{"formula": "defect chalcopyrite ZnAl₂Te₄", "case": "Al-site Hg (site 2 of 2), 1 in every 10 substituted", "xc": "r²SCAN", "computed widest gap in the density of states around E_F [eV]": 2.055, "computed HOMO-LUMO energy gap ΔE_HL [eV]": 0.000}
{"formula": "Hf3S4Se2", "case": "Y substituting for Hf in a sheet, 1 in 12", "xc": "HSE", "remark": "doubtful: the k-mesh, or the interpolation on it, may be too coarse", "computed widest gap in the density of states around E_F [eV]": 1.763}
{"formula": "Ga₄TeSeS₂", "case": "Se-site Sb in a sheet, 1 in every 4 substituted", "xc": "HSE", "computed widest gap in the density of states around E_F [eV]": 1.413, "computed HOMO-LUMO energy gap ΔE_HL [eV]": 0.771, "total spin moment per cell [μB]": 1, "max. atomic spin moment m_s [μB]": 0.358}
{"formula": "CuAu-ordered CuInS₂", "sg": "P4̄m2", "case": "In-site Nb, 1 in every 8 substituted", "xc": "LDA", "computed widest gap in the density of states around E_F [eV]": 0.280, "computed HOMO-LUMO energy gap ΔE_HL [eV]": 0.058, "expt.": "undoped CuInS2 (chalcopyrite, I-42d): band gap 1.55 eV (single crystal, 4.2 K, photoluminescence)"}
{"formula": "orthorhombic strontium tin oxide (Sr₂SnO₄)", "sg": "Cmce", "case": "Sr-site In, 1 in every 8 substituted", "xc": "HSE", "computed widest gap in the density of states around E_F [eV]": 2.049, "computed HOMO-LUMO energy gap ΔE_HL [eV]": 0.927, "total spin moment per cell [μB]": 1, "max. atomic spin moment m_s [μB]": 0.177, "expt.": "undoped Sr2SnO4 (Cmce): optical gap 4.6 eV (roughly, at an unstated temperature, by optical absorption)"}
{"formula": "CdHg2ZnS4", "sg": "R3m", "case": "neutral S vacancy (next to 3 Cd and 1 Hg), 32-atom cell", "xc": "r2SCANh", "computed widest gap in the density of states around E_F [eV]": 1.594, "computed HOMO-LUMO energy gap ΔE_HL [eV]": 1.594}
{"formula": "rhombohedral Si₂GeSn", "sg": "R3m", "xc": "HSE", "computed widest gap in the density of states around E_F [eV]": 0.517, "computed HOMO-LUMO energy gap ΔE_HL [eV]": 0.517}
{"formula": "tetradymite-type Sb₂SeTe₂", "case": "Sb-site Ti, 1 in every 14 substituted", "xc": "r2SCAN+D3(BJ)", "remark": "doubtful: the moment doesn't fit the electron count, so bands are partly filled on this k-mesh", "computed widest gap in the density of states around E_F [eV]": 0.555, "computed HOMO-LUMO energy gap ΔE_HL [eV]": 0.000, "expt.": "undoped Sb2SeTe2 (R-3m): band gap 0.34 eV (296 K, optical transmission)"}
{"formula": "monoclinic indium gallium aluminum antimonide (In₂GaAl₃Sb₆)", "sg": "Pm", "case": "Sb-site As (site 4 of 6), 1 in every 24 substituted", "xc": "HSE", "computed widest gap in the density of states around E_F [eV]": 1.144, "computed HOMO-LUMO energy gap ΔE_HL [eV]": 1.144}
{"formula": "K2CaHfSe4", "sg": "P2/m", "case": "Rb substituting for K (site 2 of 2), 1 in 8", "xc": "DD-PBE0", "computed widest gap in the density of states around E_F [eV]": 1.899, "computed HOMO-LUMO energy gap ΔE_HL [eV]": 1.899}
{"formula": "alpha-PbO2-type GeO₂", "case": "Ge-site vanadium, 1 in every 8 substituted", "xc": "GGA-PBEsol", "computed widest gap in the density of states around E_F [eV]": 1.710, "computed HOMO-LUMO energy gap ΔE_HL [eV]": 0.000, "expt.": "undoped GeO2 (rutile, P42/mnm): band gap 4.6 eV"}
{"formula": "rhombohedral Na₃WO₃F₃", "sg": "R3", "xc": "HSE", "computed widest gap in the density of states around E_F [eV]": 6.093, "computed HOMO-LUMO energy gap ΔE_HL [eV]": 6.093}
{"formula": "cotunnite HfO₂", "case": "Hf-site Sn, 1 in every 8 substituted", "xc": "HSE", "computed widest gap in the density of states around E_F [eV]": 4.365, "computed HOMO-LUMO energy gap ΔE_HL [eV]": 4.365, "expt.": "undoped HfO2 (monoclinic, P21/c): band gap 5.7 eV"}
{"formula": "4H-SiC", "xc": "HSE", "computed widest gap in the density of states around E_F [eV]": 3.169, "computed HOMO-LUMO energy gap ΔE_HL [eV]": 3.169, "expt.": "band gap 3.3 eV (4H)"}
{"formula": "trigonal indium gallium aluminum nitride (InGa₃Al₂N₆)", "sg": "P31m", "case": "neutral In on the Al site, 36-atom supercell", "xc": "LDA", "computed widest gap in the density of states around E_F [eV]": 1.962, "computed HOMO-LUMO energy gap ΔE_HL [eV]": 1.962}
{"formula": "rhombohedral HgZn₃S₃Se", "sg": "R3m", "case": "neutral Se on the S site (site 5 of 6), 48-atom supercell", "xc": "HSE", "computed widest gap in the density of states around E_F [eV]": 1.396, "computed HOMO-LUMO energy gap ΔE_HL [eV]": 1.396}
{"formula": "orthorhombic CuGeO₃", "case": "Ge-site Bi, dopant: Bi, 12.5%", "xc": "HSE06+D3(BJ)", "remark": "not the ground state; doubtful", "computed widest gap in the density of states around E_F [eV]": 1.383, "expt.": "undoped CuGeO3 (Pmma): optical gap 3.5 eV (roughly, at an unstated temperature, from the absorption edge)"}
{"formula": "monoclinic Sr₂SiO₄", "case": "Sr-site Na (8-fold site), 1 in every 8 substituted", "xc": "HSE", "computed widest gap in the density of states around E_F [eV]": 4.166, "computed HOMO-LUMO energy gap ΔE_HL [eV]": 1.755, "total spin moment per cell [μB]": 1, "max. atomic spin moment m_s [μB]": 0.389}
{"formula": "rhombohedral zinc indium tin oxide (ZnIn₂SnO₆)", "sg": "R3", "case": "Sn-site Sb, 1 in every 7 substituted", "xc": "LDA", "computed widest gap in the density of states around E_F [eV]": 0.997, "computed HOMO-LUMO energy gap ΔE_HL [eV]": 0.000}
{"formula": "Zr2TiSiO8", "sg": "Cmm2", "xc": "r2SCAN+D3(BJ)-ATM", "computed widest gap in the density of states around E_F [eV]": 2.600, "computed HOMO-LUMO energy gap ΔE_HL [eV]": 2.600}
{"formula": "triclinic Cu₂InAlS₂Se₂", "sg": "P1", "xc": "vdW-DF-C09", "computed widest gap in the density of states around E_F [eV]": 0.717, "computed HOMO-LUMO energy gap ΔE_HL [eV]": 0.717}
{"formula": "orthorhombic potassium lanthanum titanium oxide (KLaTi₂O₆)", "sg": "Imm2", "case": "neutral missing La atom, 40-atom supercell", "xc": "HSE", "computed widest gap in the density of states around E_F [eV]": 2.544, "computed HOMO-LUMO energy gap ΔE_HL [eV]": 0.000, "total spin moment per cell [μB]": 2.999, "max. atomic spin moment m_s [μB]": 0.219}
{"formula": "SnPt3S8", "case": "sheet", "xc": "GGA-PBEsol", "computed widest gap in the density of states around E_F [eV]": 1.421, "computed HOMO-LUMO energy gap ΔE_HL [eV]": 1.421}
{"formula": "trigonal In₂Ga₂SSe₃", "sg": "P3m1", "case": "neutral interstitial S, 48-atom supercell", "xc": "HISS", "computed widest gap in the density of states around E_F [eV]": 1.924, "computed HOMO-LUMO energy gap ΔE_HL [eV]": 1.924}
{"formula": "trigonal zinc sulfide (ZnS)", "sg": "P3m1", "case": "Zn-site Na (site 2 of 8), 1 in every 24 substituted", "xc": "HSE", "computed widest gap in the density of states around E_F [eV]": 3.225, "expt.": "undoped ZnS (phase not stated): band gap 3.68 eV (bulk, approximate value)"}
{"formula": "Bi₅SbS₃Te₆", "case": "neutral Bi on the S site (site 2 of 3) in a sheet, 30-atom supercell", "xc": "HSE", "remark": "doubtful: the cells may differ in a second way, such as a distortion that only some of them made, so their differences needn't come from the stated change", "computed widest gap in the density of states around E_F [eV]": 1.215, "computed HOMO-LUMO energy gap ΔE_HL [eV]": 0.000}
{"formula": "tetragonal strontium zinc bismuth fluoride (SrZnBiF)", "sg": "P4/nmm", "case": "Bi-site Si, 1 in every 8 substituted", "xc": "HSE", "computed widest gap in the density of states around E_F [eV]": 0.407, "computed HOMO-LUMO energy gap ΔE_HL [eV]": 0.000}
{"formula": "calcium iodide (CaI₂)", "case": "I-site Br in a sheet, 1 in every 24 substituted", "xc": "HSE", "computed widest gap in the density of states around E_F [eV]": 5.105, "computed HOMO-LUMO energy gap ΔE_HL [eV]": 5.105}
{"formula": "trigonal Hf₂PtS₅Se", "sg": "P3m1", "xc": "RS-DDH", "computed widest gap in the density of states around E_F [eV]": 1.024, "computed HOMO-LUMO energy gap ΔE_HL [eV]": 1.024}
{"formula": "rhombohedral sodium lithium scandium chloride (Na₂LiScCl₆)", "sg": "R3", "xc": "HSE", "computed widest gap in the density of states around E_F [eV]": 5.689, "computed HOMO-LUMO energy gap ΔE_HL [eV]": 5.689}
{"formula": "MgCdI4", "sg": "R-3m", "case": "In substituting for Cd, 1 in 4", "xc": "HSE06+D3(BJ)", "remark": "doubtful", "computed widest gap in the density of states around E_F [eV]": 1.398}
{"formula": "triclinic In₁₄Ga₂GeP₁₅", "sg": "P1", "xc": "r2SCAN+D3(BJ)", "computed widest gap in the density of states around E_F [eV]": 0.737, "computed HOMO-LUMO energy gap ΔE_HL [eV]": 0.000}